Computed values

Calculations on Cd7 S5 Se2 (No. 160) ((0001) in-plane biaxial strain of -4.5%) with DFT-PBE yield a lattice parameter along the a axis of 4.058 Å, a lattice parameter c of 75.73 Å, a crystal density of 5.097 g/cm3, a mean nearest-neighbour distance of 2.555 Å, a shortest bond length from Cd to its first coordination sphere of 2.537 Å and a maximum distance from Cd to its first-shell neighbors of 2.655 Å.
Calculations on Cd7 Sn1 (No. 123) with DFT-PBE yield a density of states within about 0.2 eV of the Fermi energy of 0.372 states/eV per atom.
Calculations on ordered PtIn$_{1.5}$Al$_{0.5}$ (No. 65) (biaxially strained by -4.5% in the (001) plane, cell otherwise fixed) with DFT-PBEsol (remark: doubtful) yield an energy difference ΔE with respect to the unstrained lattice of 75.21 meV/atom.
With PET-MAD-S 1.6+D3(BJ) (machine-learned potential), we obtain for trigonal LiNbO$_3$ a cell volume per atom of 10.4 Å3/atom. In experiments on LiNbO3 (R3c), the volume is 10.62 Å³/atom (300 K, diffraction).
Calculations on Ag3 Au2 Zr3 (No. 25) with DFT-PBEsol yield a cell volume per atom of 18.5 Å3/atom.
With DFT-r2SCAN, we obtain for ordered Ba$_{0.5}$Sr$_{0.5}$ZrO$_3$ (No. 123) ((001) in-plane biaxial strain of +3.6%) a lattice parameter along the a axis of 4.329 Å, a lattice parameter c of 8.224 Å, a crystal density of 5.424 g/cm3, a mean nearest-neighbour distance of 2.281 Å, a shortest bond length from Sr to its first coordination sphere of 2.953 Å and a maximum distance from Sr to its first-shell neighbors of 3.061 Å.
With rigid-ion Morse (force field), we obtain for Ti2Sn3O10 (P-421m) a frequency of the lowest Γ-point optical mode (negative values denote imaginary frequencies) of 91.44 cm^-1.
With DFT-r2SCAN, we obtain for ordered Ga$_{0.125}$Al$_{0.875}$As (No. 115) ((001) in-plane biaxial strain of +2%) a cell volume per atom of 23.3 Å3/atom.
With DFT-PBEsol, we obtain for Cu6P3As (R-3m) (remark: doubtful) a density of states within about 0.2 eV of the Fermi energy of 0.600 states/eV per atom.
Calculations on CrTi3HfN5 (I4mm) with DFT (LDA) (remark: doubtful: it includes the strain energy of another functional's geometry) yield a ΔH$_f$ of -2.10 eV/atom.
Calculations on Sb1 Ta1 (No. 194) with DFT-PBE yield a crystal density of 10.89 g/cm3, a mean nearest-neighbour distance of 2.860 Å, a lattice parameter along the a axis of 4.227 Å, a lattice parameter c of 5.965 Å and a Ta-site bond length averaged over the 8 nearest neighbours of 2.891 Å.
Calculations on Co1 F4 Na1 (No. 65) ((001) in-plane biaxial strain of -1%) with DFT-PBEsol yield a maximum distance from F to its first-shell neighbors of 2.009 Å and a relative change in the (001) interplanar spacing of 0.556 %.
With DFT-PBEsol, we obtain for ordered Sc$_{0.25}$Ga$_{0.5}$Al$_{0.25}$N (No. 111) ((001) in-plane biaxial strain of +0.5%) a cell volume per atom of 11.9 Å3/atom.
Calculations on Hf1 Se2 (No. 141) with DFT-PBE yield a cell volume per atom of 27.0 Å3/atom.
Calculations on ordered SnS$_{1.75}$Se$_{0.25}$ (No. 156) ((0001) in-plane biaxial strain of -1.2%) with HSE06@PBE yield a calculated lowest direct bandgap of 1.959 eV.
With HSE06@PBE, we obtain for a free-standing 2D crystal of ordered W$_{0.5}$Mo$_{0.5}$Te$_2$ (in-plane ε$_{xx}$ = ε$_{yy}$ = +2.4%) an E$_{vac}$ − E$_{VBM}$ of 4.98 eV.